Task: estimate the HSE06 result for BaSr3Te2Se2 (P4/nmm).
Answer: computed energy gap 2.20 eV

Task: estimate the r2SCAN result for CaCo2Si2 (I4/mmm).
Answer: computed energy gap 0.00 eV

Task: estimate the r2SCAN result for Ba4CuZn3Si19 (R3c).
Answer: modulus of elasticity in shear 38 GPa and Young's modulus E 98 GPa

Q: What does r2SCAN+rVV10 give for monoclinic rubidium tellurite (#14)?
A: The average electron effective mass is 2.24 m0.

Task: estimate the r2SCAN result for tetragonal ordered TiSiSe0.8S0.2 (001) (#85).
Answer: workfunction 5.12 eV

Task: estimate the PBEsol result for a neutral Pt vacancy in Pt11Ge6 (Amm2).
Answer: change in net spin moment caused by a single vacancy 0.00 μ_B

Q: What does r2SCANh give for triclinic Cu12Hg5Sn6BPSe18S5 (#1)?
A: The volume per atom is 23.0 Å3/atom.

Q: What does an independent-particle absorption spectrum with spin-orbit coupling (r2SCAN, with G0W0's shift) give for HfW3Cl10 (C2/m) (gap: G0W0, wavelength: 589, thickness: 500)?
A: The computed optical absorption edge minus bandgap (with SOC) is 0.02 eV, the refractive index at 589 nm including spin-orbit coupling is 2.08 and the double refraction at a wavelength of 589 nm with spin-orbit effects included is 0.014.

Q: What does r2SCAN give for monoclinic Fe8Ga (62-1) (#12)?
A: The workfunction is 3.77 eV.

Q: What does PBEsol against the same mixture relaxed again give for orthorhombic TiMoAl2Si2 (#22) (compare: mixture)?
A: The energy above the competing phase assemblage at the GGA-PBEsol level is 101 meV per atom.

Task: estimate the G0W0 with the Wannier-Mott model (from r2SCAN) result for 2H-carborundum (remark: with the binding by the Wannier-Mott model).
Answer: lowest direct exciton energy (G0W0+BSE) 5.35 eV

Task: estimate the r2SCAN+rVV10 result for CuCd2AlTe4 (I-42m).
Answer: bulk modulus B0 50 GPa

Q: What does r2SCAN give for trigonal CoNi2 (#164)?
A: The modulus of elasticity in shear is 108 GPa and the Young's modulus E is 279 GPa.

Task: estimate the r2SCAN result for rhombohedral CaPbAlTaO6 (#146).
Answer: self-trapped hole (STH) binding energy 0.49 eV and STH level depth 1.29 eV

Task: estimate the r2SCAN result for hexagonal ThZnAsN (#186).
Answer: magnetic moment per atom 0.00 μB/atom

Task: estimate the r2SCAN result for ThBPO3N2 (P21/c).
Answer: bulk modulus B0 182 GPa

Task: estimate the r2SCAN result for VMo7Ge6Si10 (Pmma).
Answer: magnetic moment per atom 0.00 μB/atom

Q: What does r2SCAN give for tetragonal CoNi2OsIr2Pt4 (#99)?
A: The computed energy gap is 0.00 eV.

Task: estimate the r2SCAN result for L21 Co2ZrAl.
Answer: calculated density 6.98 g/cm3, decomposition energy (negative if stable) -86 meV per atom, cohesive energy 5.20 eV atom⁻¹ and N(EF) 0.24 per eV per atom

Q: What does r2SCAN give for La2TeO6 (P21)?
A: The volume per atom is 15.5 Å3/atom.

Q: What does HSE06 give for KCuIn2S4 (R3m)?
A: The computed smallest direct band-gap energy Eg,dir is 1.54 eV and the computed band gap in the presence of spin-orbit coupling is 1.31 eV.

Task: estimate the r2SCAN result for the (10-10) surface of Co3ZnB2 (P6/mmm) (no spin).
Answer: surface energy γ 2.15 J/m^2

Task: estimate the r2SCAN result for cubic AlTi7N8 (100) (#225).
Answer: fluorine adsorption energy calculated with the r²SCAN functional -2.18 eV

Q: What does r2SCAN+rVV10 give for Lu2Mg2Si2Te (R-3m)?
A: The bulk modulus B0 is 65 GPa.

Q: What does r2SCAN give for tetragonal FeCo2Ni2 (#115)?
A: The bulk modulus B0 is 210 GPa.

Q: What does HSE06 give for Cd14TiSe16 (Pma2)?
A: The computed energy gap is 1.82 eV.

Q: What does r2SCAN give for Mn4SnGe (P4/nmm)?
A: The ΔEf is -0.02 eV atom⁻¹.

Q: What does r2SCAN give for tetragonal Y10Pt5Sb (#125)?
A: The ΔEf is -1.06 eV atom⁻¹.

Task: estimate the r2SCAN result for GdIn31O48 (P2).
Answer: bulk modulus B0 168 GPa

Q: What does HSE06+D3 give for orthorhombic thallium monoiodide (#63)?
A: The volume per atom is 37.0 Å3/atom.
As measured, TlI (Cmcm) has a volume of 38.86 Å³/atom (diffraction).

Task: estimate the r2SCAN result for monoclinic ordered SiTe1.25Se0.75 (#14).
Answer: modulus of elasticity in shear 6 GPa and Young's modulus E 15 GPa

Task: estimate the r2SCAN result for Cu5Sb2 (R-3m).
Answer: calculated density 7.43 g/cm3, decomposition energy (negative if stable) 71 meV per atom, cohesive energy 3.44 eV atom⁻¹ and N(EF) 0.43 per eV per atom